First-principles data

Cs2RbMnCl6 (space group I4/m) was studied in r²SCAN+rVV10, where its energy of formation equals -2.01 eV/atom.

CeV₄Si₂N₂ (space group Cmmm) was studied in PBE, where its energy of formation equals -0.92 eV/atom.

Within r2SCAN, Lu₃Ir₇B₂ (space group I4/mmm) is found to have an energy of formation of -0.56 eV/atom.

Tb₂TeO₆ (space group P3̄1m) was studied in r2SCAN, where its energy of formation equals -2.56 eV/atom.

BeMn₂O₄ (space group I4₁/amd) was studied in r²SCAN+U, where its energy of formation equals -2.21 eV/atom.

CeIr₂B₂ (space group Fddd) was studied in r2SCAN, where its energy of formation equals -0.83 eV/atom.

Li3Fe2O5 (space group C2/m) was studied in r2SCAN, where its energy of formation equals -1.88 eV/atom.

CaBrCl (space group Cmmm) was studied in PBE, where its energy of formation equals -2.25 eV/atom.

Measurements on MnBr2 (P-3m1) find a formation enthalpy of -92 kcal/mol (298 K, from Mn(s) and liquid Br2, evaluated from literature data). MnBr₂ (space group P3̄m1) was studied in r2SCAN, where its energy of formation equals -1.24 eV/atom.

Within r2SCAN, SrPdSnF (space group P4/nmm) is found to have an energy of formation of -1.96 eV/atom.

When PbI2 (P-3m1) is measured, the formation enthalpy is -175.48 kJ/mol (298 K). Within PBE, PbI₂ (space group Fm3̄m) is found to have an energy of formation of -0.55 eV/atom.

Within r2SCAN, SmRhZn (space group Pnma) is found to have an energy of formation of -0.73 eV/atom.

As measured, LaOF (R-3m) has a formation enthalpy of -1211 kJ/mol (powder, 298 K, oxide melt drop solution calorimetry). Within r2SCAN, rhombohedral LaOF is found to have an energy of formation of -4.16 eV/atom.

K₂NaLi(O₂)₂ (space group C2) was studied in r2SCAN, where its energy of formation equals -1.23 eV/atom.

In experiments on ThIr2 (Fd-3m), the formation enthalpy is -234 kJ/mol (high-temperature direct synthesis calorimetry). Within r2SCAN, C15 ThIr₂ is found to have an energy of formation of -0.86 eV/atom.

zavaritskite (BiOF) (space group P4/nmm) was studied in r2SCAN, where its energy of formation equals -1.95 eV/atom.

Within r2SCAN, CsHg₂Sb₃ (space group Cmcm) is found to have an energy of formation of -0.16 eV/atom.

AcSn₂Br₇ (space group P2₁) was studied in r²SCAN+rVV10, where its energy of formation equals -1.40 eV/atom.

Mn2Fe3Ni9P7 (space group P-6) was studied in r2SCAN, where its energy of formation equals -0.49 eV/atom.

Within r²SCAN+rVV10, NaCuZrTe₃ (space group Pnma) is found to have an energy of formation of -0.87 eV/atom.

Rb2B2S3O13 (space group C2) was studied in r2SCAN, where its energy of formation equals -1.87 eV/atom.

NaCuV2O6 (space group R3) was studied in r2SCAN, where its energy of formation equals -2.13 eV/atom.

Within r²SCAN+U, La₂NiWO₆ (space group P1̄) is found to have an energy of formation of -2.79 eV/atom.

Within r²SCAN+rVV10, La₂Pd₇Au₃ (space group R3m) is found to have an energy of formation of -0.63 eV/atom.